With MACE-MPA-0+D3(BJ) (machine-learned potential), we obtain for La$_{8}$Se$_{3}$S$_{9}$ in No. 6 a volume of 25.0 Å³ per atom. With DFT (PBEsol), we obtain for ZrBi$_{2}$SrO$_{6}$ in No. 146 (under 6 GPa pressure) a volume of 14.6 Å³ per atom. In the lab, unstrained HgSe (F-43m) shows a volume of 27.98 Å³/atom (diffraction). Calculations on tiemannite (mercuric selenide) (-2% (110) biaxial strain) with TPSSh yield a volume of 29.6 Å³ per atom. With rVV10, we obtain for Ga$_{2}$Tl$_{2}$S$_{3}$Te in No. 156 (under 1 GPa pressure) a volume of 27.2 Å³ per atom. Experiment gives unstrained Zr2Se (Pnnm) a volume of 19.91 Å³/atom (diffraction). With DFT (r2SCAN), we obtain for Zr$_{2}$Se in No. 194 (+0.5% (11$\bar{2}$0) biaxial strain) a volume of 22.1 Å³ per atom. With r²SCAN+rVV10, we obtain for MoTlLiF$_{6}$ in No. 149 a volume of 16.0 Å³ per atom. With GAM, we obtain for GaO in Immm a volume of 14.6 Å³ per atom. With HSE06+D3(BJ), we obtain for NbTaPdS$_{4}$Se$_{2}$ in No. 8 a volume of 18.8 Å³ per atom. With DFT (PBEsol), we obtain for YNi2Ga4 in I4/mmm a volume of 14.9 Å³ per atom. Calculations on Hg$_{2}$CdSeTe$_{2}$ in No. 156 with PET-OMat-S (machine-learned potential) yield a volume of 34.7 Å³ per atom. Calculations on W2MoSiC4 in P3m1 with DFT (PBEsol) yield a volume of 12.0 Å³ per atom. Calculations on AuPbAsO4 in P-1 with MACE-MPA-0 (machine-learned potential) (remark: doubtful: it relaxed to a cell whose proportions differ from the given one's by over 8%) yield a volume of 18.3 Å³ per atom. Calculations on PbMgCs$_{2}$Se$_{4}$ in No. 121 with PBEsol+D3 yield a volume of 31.4 Å³ per atom. Calculations on Al$_{4}$NP$_{2}$As in No. 25 (+0.5% axial strain in the [001] direction) with DFT (PBEsol) yield a volume of 17.9 Å³ per atom. Calculations on Ga3Al2N2P3 in R3m with hybrid DFT (HSE06) yield a volume of 16.6 Å³ per atom. With DFT (LDA), we obtain for CsK3AuCl3 in Pm-3m a volume of 32.6 Å³ per atom. Calculations on W$_{3}$Ti$_{2}$C$_{5}$ in No. 38 with DFT (PBEsol) yield a volume of 10.4 Å³ per atom. When SiO2 (P1) is measured, the volume is 14.74 Å³/atom (diffraction). With DFT (r2SCAN), we obtain for silicon dioxide in No. 1 a volume of 17.0 Å³ per atom. With r²SCAN+rVV10, we obtain for antiperovskite tetracobalt nitride (+3% (111) biaxial strain) a volume of 10.4 Å³ per atom. Calculations on MnZrSr$_{2}$O$_{6}$ in No. 225 with PET-OMat-S (machine-learned potential) (remark: not the ground state) yield a volume of 12.8 Å³ per atom. Calculations on CdAu$_{2}$SiSe$_{4}$ in No. 121 with DFT (r2SCAN) yield a volume of 25.3 Å³ per atom. With hybrid DFT (HSE06), we obtain for ZnGa2S4 in P-42m a volume of 21.0 Å³ per atom. With LAK, we obtain for Ag$_{2}$AuY$_{3}$ in No. 164 a volume of 24.9 Å³ per atom. With DFT (LDA), we obtain for Mo$_{3}$Se$_{2}$Te$_{4}$ in No. 156 a volume of 23.3 Å³ per atom.